## ZrTl6 (Fm-3m)
DFT-PBEsol results
V/N: 27 Å³/atom

## SnS<sub>3</sub> (P4/nmm)
DFT-PBEsol results
V/N: 20 Å³/atom

## UNi4Al (F-43m)
DFT-PBEsol results
V/N: 13 Å³/atom

## WC (P6<sub>3</sub>/mmc)
mBEEF results
V/N: 10 Å³/atom
expt.: WC (P-6m2): volume = 10.38 Å³/atom (300 K, diffraction)